According to HSE06 hybrid DFT, the (001) Ti2TaMo6 surface (space group C2/m, No. 12) (8.2 Å film) has a calculated band gap E_g of 0.00 eV.

According to DFT-LDA, Ca2Zn2SiGe (space group P-6m2, No. 187) has a calculated band gap E_g of 0.00 eV.

At the HSE06 hybrid DFT level, a (010) surface slab of CdNiF4 (about 10 Å thick ({110} on the underlying tetragonal axes), with Cl for the outermost F) shows a calculated band gap E_g of 2.74 eV.

According to TASK, the (100) surface of AlB5N6 (space group C2) (4.0 Å film) has a calculated band gap E_g of 1.20 eV.

At the HSE12 level, IrPdCoNiSi2 (space group Pmm2, No. 25) shows a calculated band gap E_g of 0.00 eV.

When bulk PdTe (NiAs type, P63/mmc) is measured, the band gap is 0 eV (a metal, no gap). According to HSE06 hybrid DFT, the (10-10) NiAs-type PdTe surface (7.2 Å film) has a calculated band gap E_g of 0.00 eV.

According to HSE06 hybrid DFT, the (110) surface of BaAgAsTe3 (space group P21/m) (11.6 Å film) has a calculated band gap E_g of 1.51 eV.

At the HSE06 hybrid DFT level, the (101) FeRh3Al2 surface (space group P4/mmm, No. 123) (11.2 Å film) shows a calculated band gap E_g of 0.00 eV.

According to HSE06 hybrid DFT, the (010) MgBe2Se3 surface (space group Cc, No. 9) (5.8 Å film) has a calculated band gap E_g of 3.31 eV.

At the r2SCAN+SOC level, the (110) HfZr2Zn3 surface (space group P4/mmm, No. 123) (4.6 Å film) shows a calculated band gap E_g of 0.00 eV.

At the GGA-PBEsol level, the (100) SrHfIr2Al surface (space group I-4m2, No. 119) (4.2 Å film) shows a calculated band gap E_g of 0.00 eV.

As measured, Li2O (Fm-3m) has a band gap of 8.0 eV. At the evGW0@PBEsol level, Li2O (space group P4_2/mnm, No. 136) shows a calculated band gap E_g of 5.92 eV.

According to HSE06 hybrid DFT, Nb3VGa2C2 (space group P3m1, No. 156) has a calculated band gap E_g of 0.00 eV.

According to GGA-PBEsol, the (001) Ge3Te4 surface (space group C2/m, No. 12) (12.4 Å film) has a calculated band gap E_g of 0.00 eV.

According to HSE06 hybrid DFT, the (110) surface of TaCu2Zn3 (space group P4/mmm) (6.0 Å film) has a calculated band gap E_g of 0.00 eV.

According to HSE06 hybrid DFT, Mg5ZnGeO8 (space group Immm, No. 71) has a calculated band gap E_g of 5.35 eV.

According to HSE06 hybrid DFT, La2Ni2Ga (space group P4/mbm, No. 127) has a calculated band gap E_g of 0.00 eV.

According to GGA-PBEsol, the (100) CaGa2Al2 surface (space group P4/nmm, No. 129) (6.4 Å film) has a calculated band gap E_g of 0.00 eV.

At the HSEsol level, the (001) surface of Pt2Ni (space group I4/mmm) (22.0 Å film) shows a calculated band gap E_g of 0.00 eV.

At the HSE06 hybrid DFT level, the (010) surface of NiCu5Al6 (space group Cmmm) (6.2 Å film) shows a calculated band gap E_g of 0.00 eV.

According to HSE12s, SrLa5Ag6 (space group Cmmm) has a calculated band gap E_g of 0.00 eV.

According to HSE06 hybrid DFT, RbTlAu2I4 (space group I222) has a calculated band gap E_g of 3.74 eV.

At the HSEsol level, the (11-20) ScTlGeCl6 surface (space group P312, No. 149) (6.7 Å film) shows a calculated band gap E_g of 4.63 eV.

At the HSE06 hybrid DFT level, a (010) surface slab of PtAg3 (about 8 Å thick ({110} on the underlying cubic axes), with Cd for the outermost Ag) shows a calculated band gap E_g of 0.00 eV.